Within AM05, copper(II) molybdate-III (P-1) (remark: not the ground state) is found to have a largest atomic spin magnetic moment of 0.001 μ_B.

Within r²SCAN+SOC, the (100) facet of ZrTaRu (I4mm) (11.1 Å film) (remark: doubtful: it includes the strain energy of another functional's geometry) is found to have an E_surf of 2.7 J m⁻².

HfTiCu (P4/nmm) was studied in HSE06 (remark: doubtful: it includes the strain energy of another functional's geometry), where its ΔE_f equals -0.1 eV/atom.

P substituting for Sb in La3Au3Sb4 (I-43d) (1 in 16) was studied in DD-r²SCANH, where its computed widest band gap in the vicinity of the Fermi level equals 0.982 eV and its computed HOMO-LUMO energy gap ΔE_HL equals 0.982 eV. Experiment gives undoped La3Au3Sb4 (I-43d) a band gap of 0.15 eV (polycrystal, optical reflectivity).

A (001) surface slab of MnNi2 (about 11 Å thick ({100} on the underlying cubic axes), with Fe for the outermost Mn) was studied in HSE06, where its work function φ equals 4.5 eV.

CdPbHg6Se8 (Pm) was studied in SevenNet-0+D3(BJ) (machine-learned potential), where its volume equals 30 Å³/atom.

A neutral titanium vacancy defect (site 2 of 5) in Ti12PtIn3 (P4/mmm) (32-atom cell) was studied in r2SCAN, where its average outward movement of the atoms coordinating the defect site equals 0.058 Å and its maximum host-atom displacement equals 0.231 Å.

The (110) facet of Nb2CrMn (Fm-3m) (10.8 Å film) was studied in r²SCAN+rVV10 (remark: doubtful: it includes the strain energy of another functional's geometry), where its E_surf equals 2.4 J m⁻².

CoCrP2 (P21/m) was studied in LDA (remark: doubtful: it includes the strain energy of another functional's geometry), where its ΔE_f equals -0.7 eV/atom.

Within r2SCAN, the (010) facet of La3Mn2N5 (Immm) (5.6 Å film) (remark: not the ground state) is found to have a density of electronic states g(E) within roughly 0.2 eV on either side of the Fermi level of 0.325 states/eV per atom, a degree of spin polarisation around E_F of 48.41 % and a largest atomic spin magnetic moment of 2.947 μ_B.

Within rigid-ion Morse (force field), CaAl2O4 (P21/m) is found to have a volume of 10 Å³/atom. Measurements on CaAl2O4 (P21/c) find a volume of 12.73 Å³/atom (diffraction).

Within AM05, the (101) facet of Cs2GeCl4Br2 (I4/mmm) (11.9 Å film) is found to have a VBM depth below vacuum of 5.9 eV.

Be2Si2As3P (Pm) was studied in r2SCAN, where its volume equals 18 Å³/atom.

Within PBEsol, the (010) surface of LuBiO4 (C2/c) (10.9 Å film) is found to have an electron affinity (EA) of 6.3 eV.

Within PBEsol, Hf8C2N3 (C2/m) is found to have a volume of 14 Å³/atom.

A neutral sulfur vacancy defect in Zn4S2SeTe (P-4m2) (32-atom cell, from the pure elements) was studied in r2SCAN, where its E_f equals 3.8 eV.

As substituting for S (site 2 of 3) in HfSn2S3Se3 (P3m1) (1 in 12) was studied in rev-vdW-DF2 (remark: doubtful), where its net μ_spin per cell equals 0.334 μ_B and its largest atomic spin magnetic moment equals 0.055 μ_B.

Y2Al3Si2 (C2/m) was studied in mBEEF, where its density of electronic states g(E) within roughly 0.2 eV on either side of the Fermi level equals 0.271 states/eV per atom.

Within r2SCAN, the (11-20) surface of Mg2SeTe (P3m1) (6.6 Å film) is found to have a VBM depth below vacuum of 6.0 eV.

VFe4Pt5 (P4/mmm) was studied in SevenNet-l3i5 (machine-learned potential), where its volume equals 14 Å³/atom.

Tellurium on the tantalum site in B-tantalum(V) oxide (1 in 8) was studied in LDA, where its computed widest band gap in the vicinity of the Fermi level equals 1.311 eV and its computed HOMO-LUMO energy gap ΔE_HL equals 0.000 eV. In the lab, Ta2O5 (phase not stated) shows a band gap of 4.0 eV (n-type).

Within PET-OMAD-S (machine-learned potential), Pt7Ag5 (P2/m) is found to have a volume of 16 Å³/atom.

A neutral Ir vacancy in La3IrAu (Cmcm) (30-atom cell) was studied in r2SCAN, where its density of electronic states g(E) within roughly 0.4 eV on either side of the Fermi level equals 1.030 states/eV per atom.

Strontium on the barium site (18-fold site) in Ba3Ga5 (P63/mmc) (1 in 12) was studied in PBEsol, where its density of electronic states g(E) within roughly 0.4 eV on either side of the Fermi level equals 0.436 states/eV per atom.